Q: What does SevenNet-0 (machine-learned potential) give for CuPr2S4 (I4/mmm, #139) (remark: without LO-TO splitting)?
A: The highest-frequency Γ mode without LO–TO splitting is 423 cm^-1.

Task: estimate the MACE-MPA-0 (machine-learned potential) result for Pt2Si3 (P63/mmc, #194) (remark: without LO-TO splitting).
Answer: highest-frequency Γ mode without LO–TO splitting 326 cm^-1

Q: What does LDA give for ruthenium aluminide (RuAl) (P213, #198) (using the RuSi cell parameters) (remark: without LO-TO splitting)?
A: The highest-frequency Γ mode without LO–TO splitting is 450 cm^-1.

Q: What does MACE-MPA-0 (machine-learned potential) give for Cd3HgMg2Te6 (Cm, #8) (remark: without LO-TO splitting)?
A: The highest-frequency Γ mode without LO–TO splitting is 234 cm^-1.

Q: What does GFN1-xTB (tight binding) give for Ti2ZrMoS8 (C2/m) (remark: without LO-TO splitting)?
A: The highest-frequency Γ mode without LO–TO splitting is 338 cm^-1.

Q: What does PBEsol give for ordered Sn0.5Ge0.5 (C2/m, #12) (remark: without LO-TO splitting)?
A: The highest-frequency Γ mode without LO–TO splitting is 165 cm^-1.

Task: estimate the MACE-MPA-0 (machine-learned potential) result for HgMgS4Zn2 (P3m1, #156) (remark: without LO-TO splitting).
Answer: highest-frequency Γ mode without LO–TO splitting 358 cm^-1

Task: estimate the MACE-MPA-0 (machine-learned potential) result for Al4AsO3P (P-6m2, #187) (remark: without LO-TO splitting).
Answer: highest-frequency Γ mode without LO–TO splitting 579 cm^-1

Task: estimate the PET-MAD-S 1.6 (machine-learned potential) result for rubidium telluride (Rb2Te) (P63/mmc, #194) (1.5 GPa) (remark: without LO-TO splitting).
Answer: highest-frequency Γ mode without LO–TO splitting 121 cm^-1

Q: What does MACE-MPA-0 (machine-learned potential) give for Ba2BiNbO6 (P4/mmm, #123) (remark: without LO-TO splitting)?
A: The highest-frequency Γ mode without LO–TO splitting is 672 cm^-1.

Q: What does PBEsol give for ordered Sn0.5Ge0.25Si0.25 (R3m, #160) (remark: without LO-TO splitting)?
A: The highest-frequency Γ mode without LO–TO splitting is 365 cm^-1.

Q: What does PET-OMat-S (machine-learned potential) give for LaScO3 (P-3m1) (remark: without LO-TO splitting)?
A: The highest-frequency Γ mode without LO–TO splitting is 609 cm^-1.

Q: What does MEAM (force field) give for Co2Fe3Ni (P2/m, #10) (remark: without LO-TO splitting)?
A: The highest-frequency Γ mode without LO–TO splitting is 304 cm^-1.

Q: What does PET-OMat-S (machine-learned potential) give for GdLaPd4 (F-43m) (remark: without LO-TO splitting)?
A: The highest-frequency Γ mode without LO–TO splitting is 232 cm^-1.

Q: What does SevenNet-l3i5 (machine-learned potential) give for Al2La3O9Ru (P4/mmm, #123) (remark: without LO-TO splitting)?
A: The highest-frequency Γ mode without LO–TO splitting is 726 cm^-1.

Task: estimate the optB88-vdW result for TaNbC2 (P-6m2) (remark: without LO-TO splitting).
Answer: highest-frequency Γ mode without LO–TO splitting 672 cm^-1

Q: What does PBEsol give for lithium hexafluorohafnate (Li2HfF6) (P-31m, #162) (remark: without LO-TO splitting)?
A: The highest-frequency Γ mode without LO–TO splitting is 591 cm^-1.

Q: What does PBE give for IMgScSe2 (I-4m2, #119) (remark: without LO-TO splitting)?
A: The highest-frequency Γ mode without LO–TO splitting is 283 cm^-1.

Q: What does PET-OMAD-S (machine-learned potential) give for Al3PAs2 (P3m1) (remark: without LO-TO splitting)?
A: The highest-frequency Γ mode without LO–TO splitting is 423 cm^-1.

Task: estimate the PBE result for CuPt-type In0.5Ga0.5P (-1% equibiaxial strain in (0001)) (remark: without LO-TO splitting).
Answer: highest-frequency Γ mode without LO–TO splitting 341 cm^-1
Measurements on unstrained In0.5Ga0.5P (alloy, F-43m) find a highest zone-centre phonon of 372 cm⁻¹ (infrared transmission).

Task: estimate the PBE result for Br2Cs3I (P-6m2, #187) (remark: without LO-TO splitting).
Answer: highest-frequency Γ mode without LO–TO splitting 90 cm^-1

Q: What does SevenNet-l3i5 (machine-learned potential) give for FeRu (P4/mmm) (+1% uniaxial strain along [100]) (remark: without LO-TO splitting)?
A: The highest-frequency Γ mode without LO–TO splitting is 296 cm^-1.

Task: estimate the MACE-MPA-0 (machine-learned potential) result for a sheet of ordered In0.5Ga0.5S (remark: without LO-TO splitting).
Answer: highest-frequency Γ mode without LO–TO splitting 300 cm^-1

Task: estimate the MACE-MPA-0 (machine-learned potential) result for a sheet of boron nitride (BN) (remark: without LO-TO splitting).
Answer: highest-frequency Γ mode without LO–TO splitting 747 cm^-1

Q: What does PBEsol give for AgTlSe2 (I-4m2) (remark: without LO-TO splitting)?
A: The highest-frequency Γ mode without LO–TO splitting is 174 cm^-1.

Task: estimate the PBE result for zirconium dioxide (ZrO2) (P42/nmc, #137) (biaxially strained by +3% in the (110) plane, cell otherwise fixed) (remark: without LO-TO splitting).
Answer: highest-frequency Γ mode without LO–TO splitting 584 cm^-1
Experiment gives unstrained ZrO2 (tetragonal, P42/nmc) a highest zone-centre phonon of 648 cm⁻¹ (powder, Raman spectroscopy).

Task: estimate the rigid-ion Morse (force field) result for O6Si2Ti (C2, #5) (-0.75% equibiaxial strain in (001)) (remark: without LO-TO splitting).
Answer: highest-frequency Γ mode without LO–TO splitting 1034 cm^-1

Q: What does LDA give for Ga2Se2Te (R-3m, #166) (remark: without LO-TO splitting)?
A: The highest-frequency Γ mode without LO–TO splitting is 230 cm^-1.

Q: What does MACE-MPA-0 (machine-learned potential) give for AgGeLiO3 (Pmm2, #25) (remark: without LO-TO splitting)?
A: The highest-frequency Γ mode without LO–TO splitting is 805 cm^-1.

Q: What does PBEsol give for NiAs-type magnesium telluride (biaxially strained by +2% in the (10-10) plane, cell otherwise fixed) (remark: without LO-TO splitting)?
A: The highest-frequency Γ mode without LO–TO splitting is 292 cm^-1.

Task: estimate the PBEsol result for MoN2Ti (P-3m1, #164) (5 GPa) (remark: without LO-TO splitting).
Answer: highest-frequency Γ mode without LO–TO splitting 640 cm^-1

Task: estimate the PBE result for Na2FeO4 (Cmcm) (-1.6% biaxial strain in the (001) plane) (remark: without LO-TO splitting).
Answer: highest-frequency Γ mode without LO–TO splitting 880 cm^-1